Calculated properties

cubic rubidium lead triiodide | PET-OMAD-S (machine-learned potential) | lowest optical phonon at the zone centre (negative if imaginary) -32.69 cm⁻¹
vacancy-ordered double perovskite Rb2TeCl6 (Fm-3m) | PBEsol | computed smallest direct gap 2.787 eV
CdCl2 (R-3m) | SCAN (remark: doubtful: it includes the strain energy of another functional's geometry) | formation energy -1.36 eV/atom; vs measured: formation enthalpy = -389 kJ/mol, or -1.34 eV/atom (C19, 298 K)
PbFe2TiO6 (R3) | HSE03 | computed smallest direct gap 2.389 eV | largest spin moment on one atom 4.133 μB
CdHg2ZnTe4 (Pmm2), -1.2% uniaxial strain along [001] | PBE | energy relative to the unstrained cell 0.393 meV/atom | uniaxial stress, positive in tension -0.288 GPa
VTa2Si6 (C222), -3% biaxial strain in the (001) plane | PBE | density of states within about 0.2 eV of the Fermi level 0.430 states/eV per atom | energy relative to the unstrained cell 34.87 meV/atom | mean in-plane stress, positive in tension -13.71 GPa
antimony(III) telluride (Sb2Te3), nanosheet | PBEsol | ionization energy 4.95 eV
rhombohedral cadmium metastannate, +3% biaxial strain in the (11-20) plane | PBEsol | lattice constant c 15.44 Å | density 6.876 g/cm³ | mean distance to the nearest neighbour 2.103 Å | shortest distance from Cd to its first shell of neighbours 2.232 Å | longest distance from Cd to its first shell of neighbours 2.554 Å | strain normal to the (11-20) plane -2.701 %; vs measured: unstrained CdSnO3 (ilmenite, R-3): a = 5.454, c = 14.968 Å; unstrained CdSnO3 (perovskite type, Pnma): density = 7.615 g/cm³ (X-ray cell volume)
L12 ScGa3 (Pm-3m) | LDA (remark: doubtful) | mean Fermi velocity 6.873 10⁵ m/s
Co6FeMn (P4/mmm), -0.8% biaxial strain in the (110) plane | SevenNet-0 (machine-learned potential) | energy relative to the unstrained cell 1.155 meV/atom | mean in-plane stress, positive in tension -2.116 GPa
GeBiSbTe4 (R3m), +0.8% uniaxial strain along [1-100] | LDA | computed band gap 0.00 eV; vs measured: unstrained GeBiSbTe4 (trigonal, R-3m): band gap = 0.2 eV
β-cobalt, spins ferromagnetic | PBEsol | density of states within about 0.4 eV of the Fermi level 1.144 states/eV per atom | spin polarisation near the Fermi level -61.17 % | largest spin moment on one atom 1.618 μB; vs measured: Co (cubic close-packed (fcc), nanocrystalline, Fm-3m): ordered moment = 1.8 μB (film, 21.6 nm, for Co, 300 K, SQUID magnetometry)
AgNaCl2 (R-3m) | PET-OMAD-S (machine-learned potential) | energy relative to the P3m1 order 1.672 meV/atom
magnesium arsenide (Mg3As2) (Pn-3m), +0.8% biaxial strain in the (001) plane | SCAN | energy relative to the unstrained cell 0.977 meV/atom | mean in-plane stress, positive in tension 0.883 GPa
GaIn2N3 (Cc) | SevenNet-l3i5+D3(BJ) (machine-learned potential) | formation energy -0.20 eV/atom
tetragonal PTO, +2% biaxial strain in the (001) plane | PBE | volume 13.9 Å³/atom; vs measured: unstrained PbTiO3 (P4mm): volume = 12.67 Å³/atom (158 K, diffraction)